Task: estimate the HSE06+D3(BJ) result for the (101) surface plane of Bi₂O₂Se (No. 139) (3.7 Å film).
Answer: theoretical electronic band gap 2.4 eV

Q: What does HSE06@PBE give for In2GaAlSe6 (Cm)?
A: The theoretical electronic band gap is 1.6 eV.

When Al0.5In0.5N (alloy, wurtzite, P63mc) is measured, the optical gap is 2.56 eV (film, sputtered on sapphire, degenerate n-type 10^20-10^21 cm-3, Burstein-Moss shifted).
Q: What does DFT (LDA) give for the (010) surface of InAlN2 (Pmc21) (17.4 Å film)?
A: The theoretical electronic band gap is 0.9 eV.

Q: What does PBE0@PBE give for a sheet of PbSnO2 (P4/nmm) (1 layer)?
A: The theoretical electronic band gap is 4.2 eV.

When bulk HfO2 (P21/c) is measured, the band gap is 5.9 eV.
Task: estimate the HSE06@PBE result for the (010) surface plane of monoclinic HfO₂ (No. 14) (7.7 Å film).
Answer: theoretical electronic band gap 3.3 eV

Task: estimate the optB88-vdW result for SnGeSe₂ (No. 26).
Answer: theoretical electronic band gap 0.7 eV

Task: estimate the hybrid DFT (HSE06) result for the (100) surface plane of SnZnN₂ (No. 29) (14.8 Å film).
Answer: theoretical electronic band gap 0.7 eV

Q: What does DFT (PBEsol) give for the (10-10) surface of MoNbAs2 (P-3m1) (11.5 Å film)?
A: The theoretical electronic band gap is 0.0 eV.